Compound  Space group  System  Theory  Remark  Result  observed
potassium metaphosphate (KPO3)  #62  -  DFT-r2SCAN  -  cell volume per atom 16.1 A^3/atom  volume 17.11 Å³/atom (diffraction)
La2IrO6  P21/c  -  DFT-r2SCAN  -  maximum magnetic moment on an individual atom 1.11 μ_B; magnetic polarization J 0.00 T; energy of the lowest non-ferromagnetic order relative to the ferromagnetic state -21 meV per magnetic atom  -
Mg6LaGe2  #12  -  DFT-r2SCAN  -  net magnetization 0.00 μB/atom  -
MgCd4Se5  P3m1  -  DFT-r2SCAN  -  formation energy from the elements -0.90 eV atom⁻¹  -
rock-salt hafnium(III) nitride  -  -  DFT-r2SCAN  -  net magnetization 0.00 μB/atom  -
AlLaTeO6(11-22) slab  #149  -  DFT-r2SCAN  -  ionization energy 6.80 eV  -
Rh2FeSn  I4/mmm  -  DFT-r2SCAN  -  formation energy from the elements -0.38 eV atom⁻¹  -
Sn4TiO10  #113  -  DFT-HSE06  -  cell volume per atom 11.7 A^3/atom  -
Zr5Te(201) slab  #12  -  DFT-r2SCAN  -  work function Φ 3.41 eV  -
AlTc2Zr3  #123  -  DFT-r2SCAN  -  net magnetization 0.00 μB/atom  -
ZrSnO3  Amm2  (011) surface  r2SCAN+rVV10  may be polar  E_surf 2.13 J m-2  -
orthorhombic NiTiSi  #62  -  DFT-r2SCAN  -  cell volume per atom 13.0 A^3/atom  volume 13.19 Å³/atom (diffraction)
silver tetrathioarsenate (Ag3AsS4)  #121  -  the study of doping limits (r2SCAN, against HSE06's band edges)  -  n-type doping limit below the conduction band minimum 0.322 eV; p-type doping limit relative to the valence band maximum 0.29 eV  -
SrSn2O3  Pnma  (013) surface  DFT-r2SCAN  -  E_surf 0.40 J m-2  -
Au3Ba6Sb(10-2) slab  #11  -  DFT-r2SCAN  -  E_surf 0.40 J m-2  -
TiRh7Mn6La2O24  #1  -  DFT-HSE06  -  net magnetization 0.03 μB/atom  -
Sb5Se5S2  C2/m  -  r2SCAN+rVV10  -  cell volume per atom 27.0 A^3/atom  -
Cd5Tl2Se8  #119  -  r2SCAN+rVV10  -  net magnetization 0.00 μB/atom  -
BeGeAs2(110) slab  #122  -  r2SCAN+rVV10  -  E_surf 1.07 J m-2  -
MnZn4Te4Se  #82  -  r2SCAN+rVV10  -  shear modulus 22 GPa; Young's modulus (Y) 58 GPa  -
Pd8Fe3  #139  -  DFT-r2SCAN  -  bulk modulus B 180 GPa  -
Ni2BaP2(105) slab  #139  no spin  DFT-r2SCAN  -  work function Φ 2.81 eV  -
NbErN2  #62  -  DFT-HSE06  4f levels left out  theoretical band gap 0.00 eV  -
low-temperature Al11Mn4  -  -  DFT-r2SCAN  -  shear modulus 79 GPa; Young's modulus (Y) 185 GPa  -